Task: estimate the PET-OMAD-S (machine-learned potential) result for alpha-O5V2 (space group Pmmn).
Answer: cell volume per atom 13 Å^3/atom
Experimentally, it has a volume of 12.80 Å³/atom (292 K, diffraction).

Task: estimate the LDA result for the neutral nitrogen vacancy in tetragonal BrC2CsN2Ni (space group I4/mmm) (28-atom cell, from the pure elements) (remark: doubtful: it includes the strain energy of another functional's geometry).
Answer: E_form 5.5 eV

Task: estimate the SevenNet-0 (machine-learned potential) result for the (11-20) surface of Ti2RhC (space group R-3m) (5.9 Å film).
Answer: γ_surf 2.3 J m-2

Q: What does r2SCAN+SOC give for tetragonal HfMgSc(100) (space group P4/nmm) (11.1 Å film)?
A: The average DOS within approximately ±0.2 eV of the Fermi level is 1.010 states/eV per atom.

Q: What does LDA give for tetragonal AgAlMg2S4 (space group I-42m) (remark: doubtful: it includes the strain energy of another functional's geometry)?
A: The ΔEf is -1.2 eV atom⁻¹.

Task: estimate the PBEsol result for a sulfur dopant on an arsenic site (site 1 of 2) in orthorhombic As3Ga5Se3 (space group Pmm2) (1 in 12).
Answer: substitution energy 0.3 eV

Task: estimate the vdW-DF-cx result for the (11-20) surface of CoAuIn (space group P3m1) (4.4 Å film).
Answer: average DOS within approximately ±0.2 eV of the Fermi level 0.978 states/eV per atom, electron spin polarization in an energy window around EF -66.45 % and maximum atom-resolved spin moment 1.630 Bohr magnetons

Task: estimate the HSE06 result for Na3Ce2C4O12F (space group P63/mmc).
Answer: magnetization M 0.1 μ_B/atom